According to PET-OMat-S (machine-learned potential), Hf2ZrCrC4 in C2/m has an atomic volume of 11.7 Å³ per atom.

At the GGA-PBE level, karrooite (MgO5Ti2) (+1% isotropic strain within the (001) plane) shows a strain energy of 2.318 meV atom⁻¹ and a ⟨σ∥⟩ (tension positive) of 3.420 GPa.

At the GGA-PBEsol level, InAl2P2As in I-4m2 shows a polycrystalline shear modulus in the Voigt-Reuss-Hill approximation of 38.72 GPa, a modulus of elasticity (Hill average) of 99.13 GPa, an elastic stiffness coefficient c11 of 135.3 GPa, an elastic stiffness coefficient c12 of 33.18 GPa and an elastic stiffness coefficient c13 of 57.77 GPa.

According to r²SCAN, ErGa2 in P6/mmm (remark: doubtful: it relaxed to a cell whose proportions differ from the given one's by over 8%) has an atomic volume of 21.3 Å³ per atom. When it is measured, the volume is 20.66 Å³/atom (diffraction).

At the MACE-MPA-0 (machine-learned potential) level, Fe3GeMn6Si2 in P-3m1 (remark: without LO-TO splitting) shows a highest phonon wavenumber at q = 0 (without LO–TO splitting) of 329 cm-1.

According to GGA-PBE, Nb4OP2 in P-6m2 (remark: doubtful: it includes the strain energy of another functional's geometry) has an E_f of -0.89 eV/atom.

At the LDA level, Al5Co3 in Im-3m shows a net spin moment of 0.00 μB/atom.

At the r²SCAN level, MoN3NbTi in Amm2 shows a lattice parameter a of 2.806 Å, a unit cell dimension b of 2.910 Å, a lattice constant c of 14.98 Å, a crystallographic density Dx of 7.568 g/cm3, an average nearest-neighbor distance of 2.171 Å and a minimum first-shell distance around Nb of 2.184 Å.

According to GFN1-xTB (tight binding), CSi in P3m1 (+2% axial strain in the [0001] direction) has an electron effective mass of 0.61 mₑ. In experiments on unstrained CSi (phase not stated), the electron mass is 0.6 m_e (mean value).

At the r²SCAN level, Nb4CN3 in P-6m2 shows an atomic volume of 11.1 Å³ per atom.

According to GGA-PBEsol, Zr2Ta3 in R-3m has an E_f of 0.12 eV/atom.

At the RPBE level, a sheet of WMoSe3Te (+0.75% uniaxial strain in its plane, at right angles to a shortest lattice vector) (remark: doubtful) shows an ionization potential (IP) of 5.16 eV.

According to GW (G0W0 from PBE), GeSiO4 in Cmmm (+2.4% uniaxial strain along [001]) has a computed Eg of 5.24 eV.

According to PBEsol+D3(BJ), Zn2BiBr in R3m (remark: doubtful: it includes the strain energy of another functional's geometry) has an E_f of -0.04 eV/atom.

At the GGA-PBEsol level, BaAlGeH in P3m1 (on the lattice of SrAlGeH) shows an average nearest-neighbor distance of 2.108 Å and a mean bond length between the Ba site and its 3 nearest neighbours of 2.496 Å.

At the LDA level, WO3 in Pm-3m shows a bulk modulus B0 of 261 GPa. Measurements on WO3 (P21/c) find a bulk modulus of 27 GPa.

At the RPBE+D4 level, zinc-blende AlP in F-43m shows a relative permittivity εr (electronic contribution, averaged over directions) of 7.926, a long-wavelength index of refraction (isotropic average) of 2.815 and an optical birefringence (extraordinary minus ordinary) of 0.000. Experimentally, AlP (F-43m) has an electronic permittivity of 7.54 and a refractive index of 2.85 (zincblende, approximate, visible range).

At the GGA-PBE level, SnSi2 in C2/m shows a lattice parameter a of 13.63 Å, a unit cell dimension b of 4.132 Å, a lattice constant c of 5.878 Å, a crystallographic density Dx of 3.875 g/cm3, an average nearest-neighbor distance of 2.444 Å and a conventional-cell β of 115.1 deg.

At the SevenNet-0+D3(BJ) (machine-learned potential) level, bulk Janus 3R-MoSSe (+2% isotropic strain within the (0001) plane) shows an atomic volume of 18.8 Å³ per atom.

At the SevenNet-0 (machine-learned potential) level, MoNi2Si2Ti in Pmc21 shows a softest optical mode frequency at q = 0 (negative if unstable) of 96.47 cm-1.

At the PBE+D3(BJ) level, AuI in P42/ncm shows an electron effective mass of 0.50 mₑ.

At the HSE06@PBE level, Li2NbS6Sb in R3 shows a computed lowest direct band-gap energy E_dir of 1.077 eV.

At the r²SCAN level, NbO5V in Pm (+1.6% isotropic strain within the (001) plane) (remark: doubtful) shows an electron effective mass of 1.16 mₑ.

At the PBE+D3 level, In3AlN4 in Pm (+0.75% biaxial strain in the (100) plane) shows an electron effective mass of 0.08 mₑ.